Computed values

Within r²SCAN+rVV10, Ti$_{5}$K$_{2}$O$_{8}$N$_{2}$ in Cm, no. 8 is found to have a net spin moment of 0.0 μB per atom.

KNiF5 in C2/c was studied in r²SCAN, where its heat of formation equals -2.1 eV per atom.

Within PBE, Cs4CdBiP in R3m is found to have an average volume per atom of 53 Å3/atom.

Within PBEsol, terbium disulfide (TbS$_{2}$) in P2$_{1}$/c, no. 14 is found to have a heat of formation of -1.8 eV per atom.

Ir$_{6}$NiY$_{2}$ in R$\bar{3}$m, no. 166 was studied in r²SCAN, where its heat of formation equals -0.6 eV per atom.

MnBe$_{2}$O$_{4}$ in C2/m, no. 12 was studied in r²SCAN+U, where its largest atomic magnetic moment equals 2.60 μ_B, its μ$_{0M}$ equals 0.00 T and its energy gain of the FM state over the most stable alternative spin configuration equals -1.6 meV per magnetic atom.

In$_{7}$Sc in Fm$\bar{3}$m, no. 225 was studied in r²SCAN, where its average volume per atom equals 25 Å3/atom.

Ho$_{2}$CaS$_{4}$ in Pnma, no. 62 was studied in r²SCANh, where its average volume per atom equals 23 Å3/atom.

Within PBE+U, Cr$_{3}$CsO$_{8}$ in P$\bar{3}$m1, no. 164 is found to have a heat of formation of -2.0 eV per atom.

NaMnSi2O6 in C2/c (element: Na) was studied in r²SCAN+U, where its energy above hull (E$_{hull}$) of the Na-free host framework equals 91 meV/atom.

SnBiAgSe$_{3}$ in C2/m, no. 12 was studied in r²SCAN+rVV10, where its ρ$_{calc}$ equals 7.35 g/cm^3 and its cohesive energy of the solid equals 3.23 eV per atom.

Within r²SCAN+rVV10, tricarbon tetranitride (C$_{3}$N$_{4}$) in R3m, no. 160 is found to have a calculated E$_{g}$^dir of 1.54 eV.

Within r²SCAN+rVV10, MgB$_{2}$Se$_{4}$ in I$\bar{4}$, no. 82 is found to have an average volume per atom of 19 Å3/atom.

CsRb2TaTe5 in P1 was studied in r²SCAN+rVV10, where its heat of formation equals -0.9 eV per atom.

Within r²SCAN+U, Li$_{2}$V$_{2}$O$_{9}$S in Cc, no. 9 (remark: the crystal is unstable) is found to have an anodic limit vs. Li of 4.13 V and a reductive stability limit versus lithium metal of 4.53 V.

Na5V4O8 in P-3m1 was studied in r²SCAN, where its ρ$_{calc}$ equals 3.87 g/cm^3, its cohesive energy of the solid equals 4.99 eV per atom and its electronic DOS g(E$_{F}$) equals 0.112 per eV per atom.

scheelite-type calcium molybdenum oxide was studied in PBEsol, where its average volume per atom equals 13 Å3/atom. Measurements on CaMoO4 (I41/a) find a volume of 12.99 Å³/atom (298 K, diffraction).

hafnium(IV) sulfide (HfS$_{2}$) in P6$_{3}$/mmc, no. 194 was studied in HSE06+D3, where its heat of formation equals -1.5 eV per atom.

Within r²SCAN, B1 holmium(III) nitride is found to have a ρ$_{calc}$ of 10.38 g/cm^3. Experiment gives HoN (Fm-3m) a density of 10.26 g/cm³ (cubic, theoretical).

NaPb2IF4 in P4mm was studied in HSE06+D3, where its average volume per atom equals 20 Å3/atom.

Within r²SCAN+rVV10, dirhenium decachloride (ReCl$_{5}$) in C222$_{1}$, no. 20 (remark: the magnetic order is undecided) is found to have a net spin moment of 0.3 μB per atom.

Within HSE06, AlNaCs$_{2}$F$_{6}$ in Fm$\bar{3}$m, no. 225 is found to have a calculated E$_{gap}$ of 9.2 eV.

monoclinic TiCrSiO5 in C2/c (transition: Néel) was studied in r²SCAN+U fit to orders, where its Weiss constant from a fit to ordered spin states equals -138 K.

Within PBE, Co$_{2}$Fe$_{2}$TiSc in Imm2, no. 44 is found to have a heat of formation of -0.3 eV per atom.

Ba2Ir2SbAs in Pmc21 was studied in r²SCAN, where its net spin moment equals 0.0 μB per atom.

Within rVV10, ICl$_{7}$ in P1, no. 1 is found to have a heat of formation of -0.3 eV per atom.

half-Heusler BiMgLi in F$\bar{4}$3m, no. 216 was studied in HSE06, on r²SCAN+rVV10's cells, where its HSE06 band gap change under 1% in-plane tensile strain equals -109 meV.

Within r²SCAN, RhAs$_{2}$O$_{6}$ in C2/m, no. 12 is found to have a heat of formation of -1.1 eV per atom.

MgBaSiS$_{4}$ in I222, no. 23 was studied in r²SCAN, where its net spin moment equals 0.0 μB per atom.

Within HSE06, TiLaCsO$_{4}$ in P2$_{1}$/m, no. 11 is found to have a heat of formation of -3.0 eV per atom.

Within optB86b-vdW, PSI$_{3}$ in R3m, no. 160 is found to have a ρ$_{calc}$ of 3.54 g/cm^3 and a formation energy ΔE$_{cp}$ relative to the most competing phases of 117 meV/atom.

Within PBE, SrB$_{2}$OF$_{6}$ in C2/c, no. 15 is found to have an average volume per atom of 12 Å3/atom.